Simulation summary

cubic SiSn [F4̄3m]
functional: GW (G₀W₀@PBE)
calculated bandgap: 0.90 eV

LuTaO4 [I-4m2]
functional: GGA-PBEsol
remark: doubtful
conduction-band effective mass: 0.48 m₀

tetragonal HfO₆SnSr₂ [I4/m], -3% (001) biaxial strain
functional: RPBE
calculated bandgap: 4.73 eV

orthorhombic BaGe [Cmcm], uniaxial strain ε = +2% along [001]
functional: GGA-PBEsol
atomic volume: 32.3 A^3/atom
observed: unstrained BaGe (Cmcm): volume = 32.45 Å³/atom (diffraction)